Task: estimate the DFT (r2SCAN) result for tetragonal NaV11S2 [P4/mmm].
Answer: maximum on-site magnetic moment 0.96 Bohr magnetons, magnetization 0.00 T and abs((N_↑ − N_↓)/(N_↑ + N_↓)) at EF 0.00 %

Q: What does hybrid DFT (HSE06) give for trigonal CaLaLuO2F4 [P3m1]?
A: The theoretical E_gap is 6.27 eV.

Q: What does DFT (r2SCAN) give for the hexagonal ZrNbC2 (10-14) surface [P6_3/mmc]?
A: The specific surface energy is 2.55 J m-2.

Q: What does r2SCAN+rVV10 give for the triclinic Sc3Ge6SbTe12 (101) surface [P-1]?
A: The ionization energy is 4.65 eV.

Q: What does DFT (r2SCAN) give for cubic LiMgPtAl [F-43m]?
A: The ΔEf is -0.78 eV atom⁻¹.

Q: What does DFT (r2SCAN) give for a dilute Cu impurity in orthorhombic Ti2BC [Pmma]?
A: The ΔH_sol(Cu) is 1.33 eV, the copper solution energy E_sol at saturation is 1.43 eV, the Cu impurity relaxation volume Ω_rel is 11.0 Å3 and the enthalpy of solution at saturation relative to that from the pure element is 0.10 eV.

Q: What does DFT (r2SCAN) give for tetragonal Cs2CuPdCl5 [P4/mmm]?
A: The theoretical lowest direct bandgap is 0.85 eV.

Q: What does DFT (r2SCAN) give for orthorhombic MgAlGe [Pnma]?
A: The magnetization M is 0.00 μB per atom.

Q: What does DFT (r2SCAN) give for the hexagonal Hf2GaN (20-21) surface [P6_3/mmc]?
A: The specific surface energy is 1.82 J m-2.

Q: What does DFT (r2SCAN) give for the cubic HfPt2 (331) surface [Fm-3m]?
A: The electron work function is 4.70 eV.

Task: estimate the DFT (PBEsol) result for rhombohedral CsMg2Cu3P2 [R-3m].
Answer: ΔEf -0.23 eV atom⁻¹

Q: What does r2SCAN+U give for the orthorhombic Mg3CdV4F16 (110) surface [Imm2]?
A: The specific surface energy is 0.82 J m-2.

Q: What does DFT (r2SCAN) give for hexagonal Th5Si3 [P6_3/mcm]?
A: The bulk elastic modulus is 83 GPa.

Task: estimate the DFT (r2SCAN) result for rhombohedral Nb8Au3N4 [R3m].
Answer: shear elastic modulus 81 GPa and Young's modulus of elasticity 214 GPa

Q: What does r2SCAN+rVV10 give for a neutral Se monovacancy in orthorhombic BaSc2Se4 [Pnma]?
A: The vacancy-induced change in total magnetic moment is 1.08 Bohr magnetons.

Q: What does DFT (r2SCAN) give for Si25C23 [P3m1]?
A: The bulk elastic modulus is 216 GPa.

Q: What does DFT (r2SCAN) give for LiMg3Pd8Sn4 [Pm-3m]?
A: The magnetization M is 0.00 μB per atom.

Task: estimate the DFT (r2SCAN) result for rhombohedral Li4Ta7PoO22 [R-3].
Answer: ΔEf -2.74 eV atom⁻¹

Q: What does a learned potential, on slabs that it relaxed and DFT didn't give for NaCuS [P213]?
A: The area-weighted surface energy of the Wulff shape (MLIP-relaxed slabs, no DFT relaxation) is 0.42 J m-2, the area fraction of the dominant facet family in the Wulff shape (MLIP-relaxed slabs, no DFT relaxation) is 45 %, the Wulff shape flatness (MLIP-relaxed slabs, no DFT relaxation) is 1, the Wulff shape elongation (MLIP-relaxed slabs, no DFT relaxation) is 1 and the Wulff particle sphericity Ψ (surface slabs relaxed by a machine-learning force field, not DFT) is 0.96.

Q: What does DFT (r2SCAN) give for rhombohedral thallium indium sulfide [R-3m]?
A: The D_calc is 6.56 g/cm3, the decomposition energy (negative if stable) is -18 meV atom⁻¹ and the atomization energy per atom is 3.30 eV atom⁻¹.

Q: What does DFT (r2SCAN) give for LaMoO5 [P-1]?
A: The ΔEf is -2.61 eV atom⁻¹.

Task: estimate the DFT (r2SCAN) result for monoclinic Ta5Nb2Te [P2_1/c].
Answer: magnetization M 0.00 μB per atom

Q: What does r2SCAN+rVV10 give for tetragonal Cu4Te2SeS [I-42m]?
A: The ΔEf is -0.15 eV atom⁻¹.

Q: What does r2SCAN+rVV10 give for PbS [Pnma]?
A: The V/N is 26.2 Å³ per atom.
When PbS (Fm-3m) is measured, the volume is 25.98 Å³/atom (200 K, diffraction).

Q: What does DFT (r2SCAN) give for tetragonal NaTa12Nb4W5Te2 [P4/mmm]?
A: The magnetization M is 0.00 μB per atom.

Q: What does DFT (PBEsol) give for orthorhombic WMn2B4 [Immm]?
A: The V/N is 8.3 Å³ per atom.

Task: estimate the DFT (r2SCAN) result for monoclinic CaHf4N6 [P2/m].
Answer: theoretical E_gap 1.72 eV

Task: estimate the DFT (r2SCAN) result for rhombohedral Nb4V3C6 [R3].
Answer: shear elastic modulus 166 GPa and Young's modulus of elasticity 405 GPa

Task: estimate the DFT (r2SCAN) result for orthorhombic InTaN2 [Pna2_1].
Answer: ΔEf -0.63 eV atom⁻¹

Task: estimate the r2SCAN+rVV10 result for monoclinic Ga3SbBr6 [P2_1].
Answer: decomposition energy (negative if stable) 35 meV atom⁻¹

Task: estimate the HSE06+D3 result for rhombohedral Mg3Al2O3N2 [R3m].
Answer: magnetization M 0.00 μB per atom

Q: What does hybrid DFT (HSE06) give for cubic vanadium(II) phosphate [P4_332]?
A: The V/N is 10.3 Å³ per atom.